Measurements on Ba2YGaTe5 (Cmc21) find a band gap of 1.08 eV (powder, diffuse reflectance). We ran DFT-HSE06 on Ba2YGaTe5 (space group Cmc21, No. 36) and found that its calculated band gap is 1.1 eV.
We ran DD-r2SCANH on Na2S2O3 (space group Cmc21, No. 36) and found that its calculated band gap is 7.2 eV.
When anti-K2NiF4-type Ba4Bi2O is calculated with DFT-HSE06, the calculated band gap is 1.1 eV.
Measurements on BaHfN2 (P4/nmm) find a band gap of 2.17 eV (polycrystal, optical absorption edge). When BaHfN2 (space group P4/nmm, No. 129) is calculated with DFT-HSE06, the calculated band gap is 2.3 eV.